Calculated properties

Compound, Space group, System, Theory, Remark, Result, experimental value
InGaPSb, P3m1, -, PBEsol+D3(BJ), -, density of electronic states g(E) within roughly 0.2 eV on either side of the Fermi level 0.157 states/eV per atom; mean carrier speed at the Fermi energy 3.376 10⁵ m/s, -
CrMoC, P3m1, -, PBE, -, density of electronic states g(E) within roughly 0.2 eV on either side of the Fermi level 0.674 states/eV per atom; mean carrier speed at the Fermi energy 4.155 10⁵ m/s; unscreened plasma energy averaged over polarisation directions 5.376 eV; ab-plane unscreened plasma frequency 5.004 eV; c-axis Drude plasma frequency 6.053 eV; ⟨ρλ⟩ (orientational average) 7.650 10⁻¹⁶ Ω m², -
InGaTe3, C2/m, -, PBEsol, -, density of electronic states g(E) within roughly 0.2 eV on either side of the Fermi level 0.206 states/eV per atom, -
VPtSi, F-43m, -, PBEsol, -, density of electronic states g(E) within roughly 0.2 eV on either side of the Fermi level 0.797 states/eV per atom; mean carrier speed at the Fermi energy 1.729 10⁵ m/s; degree of spin polarisation around EF 94.57 %; highest spin magnetic moment among all atomic sites 1.005 μB; unscreened plasma energy averaged over polarisation directions 2.231 eV; ⟨ρλ⟩ (orientational average) 19.95 10⁻¹⁶ Ω m², -
WNbIrPt, Pmm2, on the lattice of WMoIrPt, revPBE, -, density of electronic states g(E) within roughly 0.2 eV on either side of the Fermi level 0.671 states/eV per atom; mean carrier speed at the Fermi energy 4.536 10⁵ m/s, -
HfTiN2, P-6m2, -, rSCAN, -, density of electronic states g(E) within roughly 0.2 eV on either side of the Fermi level 0.263 states/eV per atom, -
TaNbC2, P-6m2, -, PBEsol, -, density of electronic states g(E) within roughly 0.2 eV on either side of the Fermi level 0.447 states/eV per atom, -
rock-salt chromium(III) nitride, -, -, WC, not the ground state, density of electronic states g(E) within roughly 0.2 eV on either side of the Fermi level 1.158 states/eV per atom; mean carrier speed at the Fermi energy 2.503 10⁵ m/s; degree of spin polarisation around EF 55.52 %; highest spin magnetic moment among all atomic sites 1.712 μB, "ordered moment 2.4 μB (for Cr, in the orthorhombic phase below the Néel point, by neutron diffraction)"